Simulation summary

With r²SCAN, we obtain for a (001)-oriented surface of monoclinic YSiHBrF3 [#10] a surface energy of 0.0 J/m².
With r²SCAN, we obtain for monoclinic Ti6C5 [#12] a phonon-limited resistivity at 300 K along the best direction in r2SCAN of 14.23 μΩ cm.
Calculations on Cs4BaSr3As4O12 [R3] with r²SCAN yield an electronic permittivity by r2SCAN of 2.89.
Calculations on hexagonal Na6MnO4 [#186] with r²SCAN yield a volume of 13 Å³ per atom.
With a fit to the RPA's screening (on r2SCAN's bands), we obtain for B2AsP [I-42d] an inverse range of the screening of 1.39 Å⁻¹.
Measurements on Gd2O3 (Ia-3) find a volume of 15.70 Å³/atom (diffraction). Calculations on B-gadolinia with r²SCAN yield a volume of 14 Å³ per atom.
With r²SCAN, we obtain for ZrMoGe [Pnma] (no spin) a density of 8.23 g/cm³, a cohesive energy of 5.72 eV/atom and a states at Fermi level of 0.398 per eV per atom.
With DD-RSH-CAM with spin-orbit coupling, we obtain for tetragonal Li3Mg2ZnAs3 [#119] a calculated band gap of 1.6 eV.
Calculations on hexagonal LiCuSn2Te2Se [#186] with HSE06 yield a calculated least direct gap of 1.02 eV and a density of 5.99 g/cm³.
In experiments on Mg2SiO4 (forsterite, Pnma), the thermal conductivity is 5.03 W/(m K) (293 K). With Boltzmann equation in r2SCAN, we obtain for ringwoodite (magnesium orthosilicate) a share of the lattice thermal conductivity that is tunnelling between modes at 300 K by the Boltzmann equation in r2SCAN of 2.00 %, a ratio of the best direction's lattice thermal conductivity to the worst's at 300 K by the Boltzmann equation in r2SCAN of 1.00, a lattice thermal conductivity in its worst direction at 300 K by the Boltzmann equation in r2SCAN of 33.37 W/(m K), a mean width of the phonons, as a share of their frequency, at 300 K by the Boltzmann equation in r2SCAN of 0.80 % and a mean lattice thermal conductivity in r2SCAN at 300 K of 33.4 W/(m K).
Calculations on tetragonal CoMnO2 [#122] with r2SCAN+U yield a largest atomic moment of 3.99 μB, a magnetisation of 0.47 T and a lead of parallel spins over the best other order of -151 meV per magnetic atom.
Calculations on cubic FeCoNi2 [#216] with r²SCAN yield a volume of 11 Å³ per atom.
Calculations on Li5Ge3Sb [Amm2] (wavelength: 633, thickness: 10) with PBEsol yield a yellowness b* of 1, a chroma C* of 2, a share of sunlight that a flat surface absorbs of 27 %, a transmittance of daylight through a film 10 nm thick of 43 %, a width of the hyperbolic range of photon energy of 0.64 eV and a contrast of the reflectance between polarisations at 633 nm of 57 points.
Calculations on a (110)-oriented surface of tetragonal OsIr3Al4 [#123] with r²SCAN yield a surface energy of 2.5 J/m².
Calculations on monoclinic Na7BiMg2HgTeO12 [#3] with r²SCAN yield a density of 5.40 g/cm³, an energy above competing phases of 26 meV/atom and a cohesive energy of 3.82 eV/atom.
Calculations on CsTiWO4(AsO4) [P3] with r²SCAN yield a bulk modulus of 17 GPa.
With HSE06, we obtain for rhombohedral CaGa2Si2As2 [#166] a calculated least direct gap of 1.18 eV.
When Be2SiO4 (R-3) is measured, the band gap is 8.5 eV (single crystal, 300 K, estimate from VUV reflection and luminescence excitation spectra). Calculations on tetragonal beryllium silicate (Be2SiO4) [#122] with HSE06 yield a calculated least direct gap of 8.12 eV.
With r2SCAN+rVV10, we obtain for DyMg2S3 [P-3m1] a least plasma energy over polarisations of 1.25 eV, a ratio of the second-greatest to the greatest of the three principal plasma energies of 1, a share of sunlight that a flat surface absorbs of 65 %, a transmittance of daylight through a film 10 nm thick of 83 %, a plasmonic quality −ε1/ε2 at 1550 nm of 5.34 and a reflectance at 1550 nm of 67 %.
Calculations on orthorhombic Mn2PdO6 [#60] (double counting: following, bands: pbesol, kelvin: 600, wavelength: 633) with PBEsol+DMFT at 600 K with no U on the anions, paramagnetic, at long wavelengths yield a long-wave refractive index by DMFT of 3.65.
Calculations on monoclinic GaGeO2N [#12] with r²SCAN yield a net moment of 0.0 μB per atom.
Calculations on orthorhombic Li3SrN3 [#44] with a learned potential, harmonic, on a structure that the potential relaxed and DFT didn't yield a lowest optical phonon at Γ (negative if imaginary) by a learned potential of -135 cm⁻¹, a highest phonon at Γ without the LO shift by a learned potential of 1416 cm⁻¹, a lowest phonon among the waves that double the cell (negative if imaginary) by a learned potential of -138 cm⁻¹, a most imaginary phonon (negative, or 0 if there is none) by a learned potential of -138 cm⁻¹ and a top of the phonon spectrum by a learned potential of 1416 cm⁻¹.
With r2SCAN+rVV10, we obtain for a (013)-oriented surface of orthorhombic Pa3C [#71] a work function of 3.4 eV.
Calculations on rhombohedral Pt3Ga2 [#148] with PBEsol yield an energy of formation of -0.6 eV per atom.
Experimentally, Sc2Si2O7 (C2/m) has a volume of 11.47 Å³/atom (diffraction). Calculations on Sc2Si2O7 [P21/c] with first-order quasi-harmonic phonons in HSE06 (with r2SCAN's k-mesh correction) yield a volume at 300 K with vibrations by HSE06 of 11.48 Å³ per atom and a share of the positive part of the expansion at 300 K that modes with a negative Grüneisen parameter cancel, by HSE06 of 14 %.
With r²SCAN, we obtain for Rh2S [Fm-3m] a volume of 14 Å³ per atom.
With r2SCAN+U, we obtain for LuCrO3 [Pnma] a shear modulus of 108 GPa and a Young's modulus of 278 GPa.
With r²SCAN, we obtain for orthorhombic Fe5CoB2 [#31] a net moment of 1.7 μB per atom.
With PBEsol, we obtain for cubic palladium triphosphide (PdP3) [#204] a volume of 17 Å³ per atom.
Calculations on tetragonal Ag2BeGeTe4 [#82] (temperature: 300, bands: hse06, carriers: electrons, doping: 19) with phonons at Γ and the response to a field (r2SCAN+rVV10) yield a static permittivity, as AMSET was given it of 13.0 and a polar phonon's effective energy of 20 meV.
With r²SCAN, we obtain for cubic LiCu4Sn [#216] a volume of 14 Å³ per atom.
Calculations on monoclinic Hf4Ta8Sb3As [#8] with r²SCAN yield a volume of 19 Å³ per atom.